Simulation summary

linear response in PBEsol gives beta-brass (CuZn) in Pm-3m an electron-phonon coupling constant λ of 0.31. linear response in PBEsol predicts that AcN₃Os in Pm3̄m, No. 221 has an electron-phonon coupling constant λ of 0.64. linear response in PBEsol predicts that Hf₂Ni in I4/mcm, No. 140 has an electron-phonon coupling constant λ of 0.60. linear response in r2SCAN predicts that BaAu2Si2 in I4/mmm has an electron-phonon coupling constant λ of 0.63. linear response in PBEsol predicts that La₂N in I4₁/amd, No. 141 has an electron-phonon coupling constant λ of 0.79. linear response in r2SCAN predicts that Bi₄CaTi₃ in Fmmm, No. 69 has an electron-phonon coupling constant λ of 0.24. linear response in PBEsol gives ScNbRhH2 in P4/nmm an electron-phonon coupling constant λ of 0.53. linear response in r2SCAN gives CCa₂ in P4/mmm, No. 123 an electron-phonon coupling constant λ of 0.23. linear response in r2SCAN gives RuSi₂Tc₂ in I4/mmm, No. 139 an electron-phonon coupling constant λ of 0.56. linear response in PBEsol gives NaCl-type BiSc an electron-phonon coupling constant λ of 0.12. linear response in PBEsol predicts that BeCu₂Li₃ in C2/m, No. 12 has an electron-phonon coupling constant λ of 0.41. linear response in PBEsol gives Ac₂MgTl in Fm3̄m, No. 225 an electron-phonon coupling constant λ of 0.50. linear response in PBEsol predicts that BOs in P6̄m2, No. 187 has an electron-phonon coupling constant λ of 0.30. linear response in PBEsol predicts that LiRh2Sn in Fm-3m has an electron-phonon coupling constant λ of 0.10. linear response in PBEsol gives Co₂Nb₃Re in Fmm2, No. 42 an electron-phonon coupling constant λ of 0.75. linear response in PBEsol gives BNTh in Cmcm, No. 63 an electron-phonon coupling constant λ of 0.31. linear response in PBEsol predicts that HfMoTi in Imma, No. 74 has an electron-phonon coupling constant λ of 0.72. linear response in PBEsol predicts that LiRh₃ in Imm2, No. 44 has an electron-phonon coupling constant λ of 0.39. linear response in PBEsol predicts that Ba2Pt in R-3m has an electron-phonon coupling constant λ of 0.13. linear response in PBEsol predicts that N₂Pb₂TiZr₃ in P3m1, No. 156 has an electron-phonon coupling constant λ of 0.39. Experimentally, SrPd2As2 (I4/mmm) has an electron–phonon coupling constant of 0.443 (by McMillan's formula, inverted McMillan formula from Tc and the Debye temperature). linear response in PBEsol predicts that SrPd2As2 in I4/mmm has an electron-phonon coupling constant λ of 0.65. linear response in PBEsol gives LaAu in Cmcm an electron-phonon coupling constant λ of 0.35. linear response in PBEsol gives Tc6RuRh in P-6m2 an electron-phonon coupling constant λ of 0.67. linear response in PBEsol predicts that Ra2Pt in P-3m1 has an electron-phonon coupling constant λ of 0.13.